Relaxed structures from a DFT study of Y on Nb's site in LiNbO3 (R3c)

They can include metastable forms and reference structures, such as a clean host or a free molecule. Learned potentials proposed many of the starting structures, and made any amorphous part.

A periodic cell (Li16Nb15O48Y, charge +1, atomic moments summing to 0.8 μB), relaxed in r2SCAN with forces of up to 0.46 eV/Å left:
80
Lattice="-5.1376 -8.8986 0 -10.2753 0 0 -5.1376 -2.9662 -9.2559" pbc="T T T"
Li -10.35 -11.799 -9.235
Nb -17.976 -10.366 -8.577
Nb -12.893 -10.359 -8.562
Nb -10.283 -5.886 -8.568
Nb -15.418 -5.926 -8.525
O -14.546 -10.562 -7.655
O -9.369 -10.396 -7.727
O -12.151 -8.858 -7.659
O -17.243 -8.834 -7.653
O -14.4 -7.309 -7.679
O -9.247 -7.273 -7.725
O -14.618 -4.45 -7.712
O -9.586 -4.374 -7.705
O -11.862 -2.847 -7.697
O -6.778 -2.841 -7.746
O -11.916 -6.135 -7.632
O -6.798 -6.131 -7.611
Li -10.291 -8.761 -7.155
Li -7.692 -4.425 -7.09
Li -15.366 -8.918 -6.951
Li -12.8 -4.467 -6.897
Nb -7.728 -7.583 -6.304
Nb -12.873 -7.419 -6.26
Y -5.097 -2.987 -6.277
Nb -10.329 -2.986 -6.24
O -8.799 -8.902 -5.408
O -13.92 -8.765 -5.392
O -6.281 -4.554 -5.361
O -11.225 -4.401 -5.388
O -8.633 -3.213 -5.372
O -16.08 -10.348 -5.316
O -11.202 -7.835 -5.344
O -16.389 -7.608 -5.301
O -8.601 -6.069 -5.348
O -13.487 -5.92 -5.324
O -13.499 -3.155 -5.295
Li -13.3 -10.406 -4.746
Li -10.464 -6.003 -4.65
Li -15.386 -5.928 -4.601
Li -12.822 -1.5 -4.567
O -6.231 -2.031 -4.403
Nb -7.783 -4.783 -4.198
Nb -15.433 -8.847 -3.915
Nb -12.842 -4.345 -3.929
Nb -10.245 -8.798 -3.788
O -6.795 -2.706 -3.404
O -11.75 -5.786 -3.095
O -4.249 -4.613 -3.057
O -9.192 -1.336 -3.085
O -6.804 -9.066 -3.018
O -14.725 -7.339 -3.042
O -9.496 -7.329 -3.008
O -6.738 -5.811 -3.002
O -9.311 -4.551 -2.995
O -12.102 -2.898 -2.953
O -4.121 -1.36 -3.05
O -11.905 -8.943 -2.885
Li -12.8 -7.247 -2.329
Li -10.188 -2.94 -2.327
Li -7.675 -7.386 -2.193
Li -4.946 -2.962 -2.18
Nb -5.145 -5.897 -1.605
Nb -10.282 -5.812 -1.631
Nb -2.526 -1.456 -1.583
Nb -7.755 -1.357 -1.566
O -8.412 -8.819 -0.76
O -13.729 -6.07 -0.751
O -5.829 -4.338 -0.763
O -8.658 -2.822 -0.795
O -6.048 -1.66 -0.755
O -13.616 -8.803 -0.676
O -6.133 -7.262 -0.741
O -11.282 -7.218 -0.746
O -8.615 -6.091 -0.727
O -10.976 -4.33 -0.715
O -3.561 -2.817 -0.736
O -11.152 -1.613 -0.668
Li -7.714 -4.436 -0.064
Li -10.282 -8.839 -0.024
Li -2.587 -4.402 -0.041

A periodic cell (Li16Nb15O48Y, charge +1, atomic moments summing to 0.9 μB), relaxed in r2SCAN with forces of up to 0.22 eV/Å left:
80
Lattice="-5.1376 -8.8986 0 -10.2753 0 0 -5.1376 -2.9662 -9.2559" pbc="T T T"
Li -10.349 -11.8 -9.232
Nb -17.979 -10.364 -8.58
Nb -12.889 -10.361 -8.56
Nb -10.281 -5.889 -8.569
Nb -15.418 -5.925 -8.523
O -14.543 -10.559 -7.66
O -9.371 -10.399 -7.726
O -12.151 -8.856 -7.659
O -17.241 -8.839 -7.652
O -14.399 -7.308 -7.68
O -9.247 -7.274 -7.726
O -14.616 -4.446 -7.712
O -9.585 -4.375 -7.706
O -11.863 -2.847 -7.698
O -6.776 -2.842 -7.745
O -11.916 -6.133 -7.63
O -6.796 -6.135 -7.61
Li -10.291 -8.763 -7.154
Li -7.691 -4.427 -7.09
Li -15.365 -8.917 -6.951
Li -12.802 -4.465 -6.895
Nb -7.731 -7.581 -6.308
Nb -12.871 -7.421 -6.257
Y -5.101 -2.99 -6.281
Nb -10.326 -2.983 -6.243
O -8.799 -8.903 -5.409
O -13.922 -8.762 -5.391
O -6.28 -4.557 -5.366
O -11.223 -4.401 -5.387
O -8.633 -3.212 -5.376
O -16.079 -10.346 -5.316
O -11.2 -7.832 -5.344
O -16.392 -7.609 -5.3
O -8.602 -6.066 -5.347
O -13.489 -5.921 -5.325
O -13.492 -3.158 -5.296
Li -13.299 -10.406 -4.747
Li -10.464 -6.006 -4.649
Li -15.384 -5.927 -4.603
Li -12.823 -1.498 -4.568
O -6.231 -2.03 -4.399
Nb -7.777 -4.78 -4.201
Nb -15.431 -8.846 -3.914
Nb -12.844 -4.349 -3.928
Nb -10.249 -8.804 -3.797
O -6.804 -2.713 -3.393
O -11.75 -5.786 -3.095
O -4.248 -4.613 -3.058
O -9.195 -1.338 -3.083
O -6.807 -9.066 -3.019
O -14.723 -7.341 -3.04
O -9.494 -7.33 -3.012
O -6.734 -5.813 -3.004
O -9.313 -4.552 -2.992
O -12.103 -2.895 -2.953
O -4.119 -1.36 -3.049
O -11.904 -8.939 -2.886
Li -12.803 -7.247 -2.328
Li -10.19 -2.939 -2.324
Li -7.675 -7.386 -2.195
Li -4.95 -2.963 -2.182
Nb -5.143 -5.898 -1.606
Nb -10.285 -5.813 -1.628
Nb -2.527 -1.456 -1.58
Nb -7.752 -1.35 -1.569
O -8.415 -8.816 -0.759
O -5.83 -4.34 -0.763
O -8.661 -2.821 -0.791
O -6.047 -1.661 -0.755
O -13.615 -8.803 -0.677
O -6.133 -7.262 -0.741
O -11.283 -7.22 -0.749
O -13.727 -6.067 -0.749
O -8.613 -6.092 -0.728
O -10.979 -4.327 -0.711
O -3.56 -2.817 -0.737
O -11.152 -1.614 -0.667
Li -7.714 -4.434 -0.063
Li -10.284 -8.84 -0.024
Li -2.588 -4.401 -0.038
